Within SevenNet-0 (machine-learned potential), orthorhombic GeS (remark: doubtful: it includes the strain energy of another functional's geometry) is found to have an E_form of -0.27 eV/atom. Experiment gives it a formation enthalpy of -69 kJ/mol (orthorhombic).

Sb substituting for S in Mg4SSe3 (Pm) (1 in 4) was studied in DFT (PBEsol), where its ΔE_sub equals 3.77 eV.

Within DFT (PBEsol), zinc-blende CdO is found to have a mean atomic volume of 16.3 Å3/atom. Measurements on CdO (Fm-3m) find a volume of 12.94 Å³/atom (diffraction).

Sb incorporated on the Si sublattice (site 2 of 2) in SiGe (I212121, #24) (1 in 16) was studied in PET-OMAD-S (machine-learned potential), where its ΔE_sub equals 0.80 eV.

Within DFT (PBEsol), Si substituting for As (next to 1 B) in Al2BAs3 (P3m1) (1 in 12) is found to have a lattice parameter along the a axis of 3.779 Å, a c of 9.565 Å, a mean shortest interatomic distance from the doping site of 1.995 Å and a relative change in mean atomic volume of -0.572 %.

The (010) surface plane of PtPdGeSi (P21/m, #11) (7.2 Å film) was studied in DFT (r2SCAN) (remark: doubtful: it includes the strain energy of another functional's geometry), where its surface energy σ equals 1.35 J/m^2.

Within DFT (PBEsol), the (111) surface of AuBi2 (Fm-3m) (4.1 Å film) (remark: doubtful: it includes the strain energy of another functional's geometry) is found to have a surface energy σ of 0.46 J/m^2.

Within DFT (PBEsol), ScAl4GaN6 (Cm) is found to have a mass per unit volume of 4.712 g/cm^3, an average nearest-neighbour interatomic distance of 2.040 Å, a lattice parameter along the a axis of 15.27 Å, a cell parameter along the b axis of 2.948 Å, a c of 5.095 Å and a lattice angle β of the conventional cell of 109.5 deg.

Within PET-MAD-S 1.6 (machine-learned potential), ZrTiSi2 (P21/m) (remark: without LO-TO splitting) is found to have a highest-frequency Γ mode without LO–TO splitting of 420 cm⁻¹.

Within DFT (PBEsol), a (110) slab of HgSe (about 9 Å thick) is found to have a lattice parameter along the a axis of 4.346 Å, a cell parameter along the b axis of 6.146 Å, an average nearest-neighbour interatomic distance of 2.594 Å and a height difference Δz between the highest and lowest atoms of 6.953 Å.

Within DFT (PBE), TiV2MoO10 (P4mm, #99) is found to have a lattice parameter along the a axis of 6.683 Å.

Within DFT (LDA), the (001) surface of α-cristobalite SiO2 (P41212) (10.3 Å film) is found to have an electron affinity (EA) of 4.49 eV. As measured, SiO2 (amorphous) has an electron affinity of 0.9 eV (298 K).

Within rev-vdW-DF2, WMoSe4 (Pmmn, #59) is found to have a lattice parameter along the a axis of 3.303 Å, a cell parameter along the b axis of 13.05 Å and a c of 5.722 Å.

A 2D slab of Mo2SSe3 (Cm, #8) (2 layers) was studied in optB88-vdW (remark: doubtful), where its electron affinity (EA) equals 3.98 eV.

Within RPBE, the (11-20) surface plane of delafossite PdCoO2 (8.6 Å film) (remark: doubtful: it includes the strain energy of another functional's geometry) is found to have a surface energy σ of 1.30 J/m^2.

The (100) surface plane of Si2CN4 (Aea2, #41) (5.5 Å film) was studied in DFT (PBE), where its electron affinity (EA) equals 2.87 eV.

The (10-10) surface of W2Mo (P-3m1) (11.6 Å film) was studied in DFT (PBEsol), where its average nearest-neighbour interatomic distance equals 2.619 Å, its slab thickness between the outermost nuclei equals 9.930 Å and its smallest interatomic separation equals 2.533 Å.

The (100) surface plane of Sn3Si2CGe4 (Imm2, #44) (8.0 Å film) was studied in DFT (PBEsol), where its work function φ equals 4.51 eV.

Within DFT (LDA), Ga4TeSeS2 (Pm) is found to have a mean atomic volume of 24.6 Å3/atom.

The (11-20) surface of InGa2As3 (P3m1) (6.2 Å film) was studied in optB88-vdW, where its electron affinity (EA) equals 4.66 eV.

Within rev-vdW-DF2, Fe incorporated on the W sublattice in WTaSe3Te (P3m1, #156) (1 in 4) is found to have a ΔE_sub of 1.12 eV.

The (10-10) surface plane of TiCrAlC (P-3m1, #164) (12.8 Å film) was studied in DFT (PBEsol) (remark: doubtful: it includes the strain energy of another functional's geometry), where its surface energy σ equals 3.04 J/m^2.

Within DFT (r2SCAN), a neutral Se antisite on the Te site in Cd3SeTe2 (C2, #5) (24-atom cell) (remark: doubtful: the average over energy may be far from the value at the Fermi level itself, and can even change the other way) is found to have a density of electronic states g(E) within roughly 0.4 eV on either side of the Fermi level of 0.005 states/eV per atom.

Zn incorporated on the Li sublattice in LiAgF2 (I-42d, #122) (1 in 8) was studied in DFT (PBE), where its lattice parameter along the a axis equals 5.209 Å, its c equals 8.394 Å, its avg. dopant–NN distance (4 neighbors) equals 1.955 Å and its relative change in mean atomic volume equals 2.956 %.

Hf4C3N (Pm-3m, #221) was studied in DFT (r2SCAN), where its density of electronic states g(E) within roughly 0.4 eV on either side of the Fermi level equals 0.155 states/eV per atom.

A neutral O interstitial in NbC (P63/mmc, #194) (36-atom cell, Nb-rich) was studied in DFT (PBE), where its E_f equals 1.18 eV.

Within PET-MAD-S 1.6 (machine-learned potential), FeSi-type ZrSb is found to have an E_form of -0.82 eV/atom.

Within vdW-DF2, Au incorporated on the Mg sublattice (14-fold site) in K2Mg5Sn3 (I4/mmm, #139) (10% Au) is found to have a density of electronic states g(E) within roughly 0.4 eV on either side of the Fermi level of 0.426 states/eV per atom.

Within revPBE+D3, Mg2CdHgI8 (Pm, #6) is found to have a mean atomic volume of 40.3 Å3/atom.

Within PET-OMAD-S (machine-learned potential), the (11-20) surface of CdHgSSe (R3m) (4.3 Å film) is found to have a surface energy σ of 0.23 J/m^2.

Within DFT (PBEsol), the (11-20) surface of Ge3Si3C2 (P3m1) (8.4 Å film) is found to have an average nearest-neighbour interatomic distance of 2.064 Å, a slab thickness between the outermost nuclei of 8.125 Å and a smallest interatomic separation of 1.828 Å.

InAg3O2 (R-3m, #166) was studied in DFT (LDA), where its density of electronic states g(E) within roughly 0.4 eV on either side of the Fermi level equals 0.112 states/eV per atom.